How well do first-principles methods describe CoFe (Pm-3m)?

Net moment. Calculations give 2.221 μB/atom with PBE, 2.193 μB/atom with revPBE, 2.211 μB/atom with WC, 2.252 μB/atom with PBE+D2, 2.5 μB/atom with HSE12s, 2.41 μB/atom with r²SCAN, 2.172 μB/atom with LDA (VWN), 2.151 μB/atom with LDA, 2.482 μB/atom with HSE06, 2.191 μB/atom with PW91, 2.274 μB/atom with RPBE, 2.404 μB/atom with SCAN, 2.212 μB/atom with PBEsol and 2.423 μB/atom with LAK. Experiment gives 2.5 μB (saturation moment per atom, 0 K), 2.35 μB (saturation moment per atom, CsCl type (B2), atomically ordered), 2.42 μB (saturation moment per atom, magnetization) and 2.4 μB (saturation moment per atom, nearly complete atomic order).

Bulk modulus. Calculations give 227.6 GPa with AM05, 216.7 GPa with PBEsol, 67.48 GPa with SevenNet-l3i5 (machine-learned potential), 212.2 GPa with MACE-MPA-0 (machine-learned potential), 178.5 GPa with PET-OMat-S (machine-learned potential), 196.8 GPa with r²SCAN, 187.9 GPa with EAM (force field) and 192.1 GPa with PBE. Measurements give 188 GPa (300 K).

Volume. Calculations give 10.55 Å³/atom with LDA, 11.11 Å³/atom with WC, 11.66 Å³/atom with MACE-MPA-0 (machine-learned potential), 11.53 Å³/atom with SevenNet-0 (machine-learned potential), 10.89 Å³/atom with AM05, 11.37 Å³/atom with EAM (force field), 11.43 Å³/atom with r²SCAN, 11.56 Å³/atom with PBE, 10.94 Å³/atom with PBEsol, 11.82 Å³/atom with revPBE, 11.24 Å³/atom with SCAN, 11.48 Å³/atom with PET-OMat-S (machine-learned potential), 11.38 Å³/atom with rSCAN and 11.68 Å³/atom with MEAM (force field). Experiment gives 11.66 Å³/atom (diffraction).